First-principles data

Q: What does PBE+D3(BJ) give for InSbSeTe<sub>2</sub> (space group P2<sub>1</sub>/m, #11) (on the lattice of BiSbSeTe2)?
A: The avg. NN distance r<sub>NN</sub> is 2.873 Å and the ⟨d⟩ from the In site to its 6 NNs is 2.922 Å.

Task: estimate the PET-OMat-S (machine-learned potential) result for CdAl<sub>4</sub>As<sub>4</sub>S (space group R3m, #160).
Answer: lowest zone-center optical phonon frequency (negative if imaginary) 40.84 cm⁻¹

Q: What does GGA-PBEsol give for orthorhombic calcium bromide (remark: without LO-TO splitting)?
A: The highest-frequency Γ mode without LO–TO splitting is 211 cm⁻¹.

Task: estimate the r2SCAN+rVV10 result for PbSiCSn (space group R3m, #160).
Answer: a-axis lattice constant 3.287 Å, c 53.23 Å, mass per unit volume 7.319 g cm⁻³ and avg. NN distance r<sub>NN</sub> 2.224 Å

Q: What does GGA-PBEsol give for wurtzite beryllia (+2.25% shear strain between [0001] and [11-20])?
A: The avg. NN distance r<sub>NN</sub> is 1.640 Å, the shortest Be–X distance (X in the first shell) is 1.640 Å and the longest Be bond length in the first coordination shell is 1.654 Å.

Q: What does GGA-PBEsol give for InAl<sub>3</sub>Sb<sub>2</sub>As<sub>2</sub> (space group Amm2, #38)?
A: The transverse wave speed c<sub>T</sub> in a polycrystalline solid is 2.587 km/s and the θ<sub>D</sub> from the mean sound velocity is 285.2 K.

Task: estimate the GGA-PBE result for a sheet of HfSSe.
Answer: electron affinity χ 5.08 eV

Task: estimate the LAK result for SiGa (space group I-4m2, #119).
Answer: mean atomic volume 17.0 Å³ per atom

Q: What does SevenNet-l3i5 (machine-learned potential) give for Ti6BSi2 (space group P-62m)?
A: The mean atomic volume is 14.7 Å³ per atom.
As measured, it has a volume of 14.86 Å³/atom (diffraction).

Q: What does GGA-PBEsol give for gamma-TaNO (+3% biaxial strain in the (001) plane, other dimensions held)?
A: The avg. NN distance r<sub>NN</sub> is 1.970 Å, the shortest Ta–X distance (X in the first shell) is 1.922 Å and the longest Ta bond length in the first coordination shell is 2.461 Å.

Q: What does GW (G0W0@PBE) give for MgZnNBr (space group R3m, #160) (at 1.5 GPa)?
A: The calculated band gap E<sub>g</sub> is 2.35 eV.

Q: What does MACE-MPA-0 (machine-learned potential) give for ScGa5Al2O12 (space group R3)?
A: The bulk modulus K is 201 GPa.

Q: What does GGA-PBE give for Mg<sub>6</sub>CuSn (space group Amm2, #38)?
A: The a-axis lattice constant is 4.960 Å, the unit cell dimension b is 6.173 Å, the c is 11.13 Å, the mass per unit volume is 3.198 g cm⁻³, the avg. NN distance r<sub>NN</sub> is 2.929 Å and the shortest Cu–X distance (X in the first shell) is 2.787 Å.

Q: What does GGA-PBE give for CaAl<sub>2</sub>Si<sub>2</sub> (space group P-3m1, #164)?
A: The near-Fermi-level density of states (DOS, window half-width ≈ 0.2 eV) is 0.130 states/eV per atom.

Q: What does LDA give for CuGaTi<sub>2</sub>O<sub>6</sub> (space group P4/mmm, #123)?
A: The electronic DOS g(E<sub>F</sub>) is 0.659 states/eV per atom and the maximum site-projected spin moment is 0.000 μ_B.

Task: estimate the r²SCAN result for rock-salt cadmium sulphide.
Answer: Hill-averaged Poisson ratio 0.299, polycrystalline longitudinal sound velocity 4.779 km/s, transverse wave speed c<sub>T</sub> in a polycrystalline solid 2.560 km/s and θ<sub>D</sub> from the mean sound velocity 311.5 K
Measurements on CdS (hexagonal, P63mc) find a Poisson's ratio of 0.38 (polycrystal, 293 K). Measurements on CdS (hexagonal, point group 6mm, P63mc) find a transverse speed of sound of 1800 m/s, or 1.8 km/s (single crystal, shear mode). Measurements on CdS (wurtzite, P63mc) find a longitudinal speed of sound of 4.24 km/s and a Debye temperature of 219 K (0 K).